First-principles data

| Compound | Space group | System | Method | Remark | Result | measured |
|---|---|---|---|---|---|---|
| LiSrCu | C2/m | - | r2SCAN | - | cell volume per atom 26.9 A^3/atom | - |
| zircon-type yttrium arsenate | - | - | r2SCAN, at 300 K with vibrations | - | r2SCAN volume at room temperature including vibrational effects 13.20 A^3/atom | volume = 12.40 Å³/atom (diffraction) |
| K2PbO3 (potassium plumbate) | Cmc2_1 | - | r2SCAN | - | shear modulus 19 GPa; modulus of elasticity 50 GPa | - |
| MnFeGa2 | Fm-3m | no spin | r2SCAN | - | mass per unit volume 8.75 g/cc; cohesive energy (E_coh) 3.07 eV/atom; DOS at EF 1.974 per eV per atom | - |
| MnCu3 | Pm-3m | (100) face | r2SCAN | - | γ_surf 1.57 J/m² | - |
| In5SnSb3Te | P1 | - | Boltzmann equation in r2SCAN | without scattering by electrons | anisotropy factor κ_lat(max)/κ_lat(min) at room temperature from the BTE with the r2SCAN meta-GGA 1.03; minimum over directions of the lattice thermal conductivity κl at room temperature from r2SCAN Boltzmann transport 5.81 W/m·K; orientation-averaged phonon thermal conductivity at room temperature from r²SCAN Boltzmann transport calculations 5.91 W/m·K | - |
| Cs2Na2IrO4 | C2/m | - | r2SCAN | - | TDDFT absorption depth at 30.4 nm 25.6 nm; TDDFT absorption depth at 58.4 nm 8.8 nm; reflectivity at 30.4 nm (TDDFT) 0.52 %; reflectivity at 58.4 nm (TDDFT) 8.7 % | - |
| In2GeTe | I-42d | - | r2SCAN | - | cell volume per atom 32.7 A^3/atom | - |
| ordered Hf0.5Zr1.5C | P-3m1 | - | r2SCAN | - | √⟨v_F²⟩ 3.13 10⁵ m/s; plasma frequency along the a axis 3.10 eV; ωp (E ∥ b) 3.10 eV; ωp,c 2.03 eV | - |
| Hf3Te2 | I4/mmm | - | the Boltzmann equation for a metal (on r2SCAN's electron-phonon coupling, with PBEsol's spin-orbit correction) | - | conduction-electron mean free path at room temperature calculated with r2SCAN plus any correction for spin-orbit interaction 5.3 nm; intrinsic (phonon-limited) resistivity ρe-ph at room temperature (r²SCAN plus SOC correction, if any) 63.81 μΩ·cm; ρ(300 K) for 8 nm × 8 nm wire (r2SCAN, SOC-corrected where applicable) 62.7 μΩ·cm; Drude momentum relaxation time of electrons at room temperature in r2SCAN, with any spin-orbit coupling correction included 8.9 fs; ρ_max/ρ_min over crystal directions 11.31; phonon contribution to the resistivity at room temperature along the best-conducting axis 44.42 μΩ·cm | - |
| LiCoSbO4 | Imma | - | HSE06 | - | calculated Eg 2.90 eV | - |
| Mg4ZnO5 | C2/m | - | Boltzmann equation in r2SCAN | - | relative coherence contribution to the lattice thermal conductivity at room temperature (BTE, r2SCAN) 5.00 %; anisotropy factor κ_lat(max)/κ_lat(min) at room temperature from the BTE with the r2SCAN meta-GGA 1.86; minimum over directions of the lattice thermal conductivity κl at room temperature from r2SCAN Boltzmann transport 11.37 W/m·K; average phonon linewidth-to-frequency ratio at room temperature from the Boltzmann transport equation with r2SCAN 1.40 %; r²SCAN-calculated mean κph at room temperature 16.2 W/m·K | - |